First-principles data

Within PBEsol, the Hf1 Mo1 N2 (100) surface (Pnnm) (10.1-Å-thick slab) is found to have a mean nearest-neighbour (NN) spacing of 2.161 Å, a separation of the film's two opposite outermost atomic planes of 8.717 Å and a shortest interatomic distance of 2.095 Å. A neutral tantalum vacancy (V_Ta) in barium aluminum tantalate (P4/mmm) (40-atom cell, μ_i = μ_i(pure element)) was studied in r²SCAN, where its E_form equals 16.2 eV. Cd1 Hg1 Mg1 Te4 Zn1 (I-4) was studied in HSE06, where its computed maximum bandgap in the neighbourhood of the Fermi energy equals 1.724 eV and its computed HOMO-LUMO gap equals 1.724 eV. Within PBE, a 2D form of Cl4 Fe1 Mn1 (C2/m) (2-layer-thick film) is found to have a computed bandgap of 0.0 eV. Within LDA, neutral interstitial tin (Sn_i) in Pt1 S2 Se2 Sn1 (P3m1) (24-atom cell, μ_i = μ_i(pure element)) (remark: doubtful: it includes the strain energy of another functional's geometry) is found to have an E_form of -0.1 eV. P substituting for Te in Cd2SeTe (P-4m2) (1 in 8) was studied in LDA, where its computed maximum bandgap in the neighbourhood of the Fermi energy equals 0.377 eV and its computed HOMO-LUMO gap equals 0.000 eV. the Cd2 Mg1 Se1 Te2 (11-20) surface (P3m1) (6.8-Å-thick slab) was studied in PBE, where its surface energy equals 0.3 J m⁻². Within PET-OMAD-S (machine-learned potential), the MoSi2-type Hf2Cu (001) surface (I4/mmm) (16.5-Å-thick slab) is found to have a surface energy of 2.3 J m⁻². The (100) surface of ZrTiO4 (I-4m2) (7.8 Å film) was studied in BLYP, where its electron affinity (EA) equals 3.6 eV. Within PBE+D3, the Cd3 Hg1 S2 Se2 (010) surface (Cm) (4.3-Å-thick slab) (remark: doubtful: it includes the strain energy of another functional's geometry) is found to have a surface energy of 0.4 J m⁻². Within PBE+D3(BJ), a substitutional chlorine impurity at the tellurium site (Cl_Te) (next to 3 Mn) in Bi2 Mn1 Te4 (R-3m) (on 1 of 16 sublattice sites) (remark: doubtful: the moment doesn't fit the electron count, so bands are partly filled on this k-mesh) is found to have a cell spin magnetic moment of 19.23 Bohr magnetons and a highest spin magnetic moment among all atomic sites of 4.175 Bohr magnetons. the C40 niobium disilicide (0001) surface (6.6-Å-thick slab) was studied in PBEsol, where its surface energy equals 2.5 J m⁻². Within PBEsol, the Cd1 Cr1 Te2 (010) surface (R3m) (6.7-Å-thick slab) is found to have a magnetic moment per atom of 1.0 μB/atom. Mg1 O3 Zn2 (Cm) was studied in LDA, where its computed bandgap equals 1.7 eV. Experiment gives Mg1 O3 Zn2 (alloy, P63mc) a band gap of 3.99 eV (film, optical transmission). the Ge1 O4 Ti1 (001) surface (P-42_1m) (11.8-Å-thick slab) was studied in r²SCAN, where its ionization energy equals 6.2 eV. GaSe (P63/mmc) was studied in PET-MAD-S 1.6 (machine-learned potential), where its average volume per atom equals 21 A^3/atom. As measured, GaSe (P-6m2) has a volume of 24.14 Å³/atom (diffraction). Within RPBE, the B2 MgSc (110) surface (Pm-3m) (12.6-Å-thick slab) is found to have a work function φ of 3.7 eV. Within LDA, the Al1 B1 N2 (010) surface (Cm) (6.7-Å-thick slab) is found to have an ionization energy of 5.3 eV. A 2D form of S1 Te1 W1 (C2/m) (2-layer-thick film) was studied in HSE06, where its computed minimum direct band gap equals 1.582 eV. Within LDA, a neutral oxygen vacancy (V_O) in tetragonal stannous oxide (32-site supercell, μ_O at the O-rich limit) is found to have an E_form of 4.1 eV. A neutral copper vacancy (V_Cu) (8-fold site) in CaCu5-type YCu5 (36-site supercell, μ_Cu at the Cu-rich limit) was studied in PBEsol, where its E_form equals 1.3 eV. Within r2SCAN+SOC, C1 Hf1 N1 Ti1 (R3m) is found to have a DOS within ~0.2 eV of E_F of 0.297 states/eV per atom and a Fermi-surface average of v_F of 6.668 10⁵ m/s. A substitutional bismuth impurity at the molybdenum site (Bi_Mo) (site 1 of 3) in Mo3 S2 Se6 W1 (Cm) (on 1 of 6 sublattice sites) was studied in PBE (remark: doubtful: the moment doesn't fit the electron count, so bands are partly filled on this k-mesh), where its cell spin magnetic moment equals 0.808 Bohr magnetons and its highest spin magnetic moment among all atomic sites equals 0.191 Bohr magnetons. Within MACE-MPA-0 (machine-learned potential), Al4 Ge1 O8 (C2/m) is found to have an average volume per atom of 10 A^3/atom.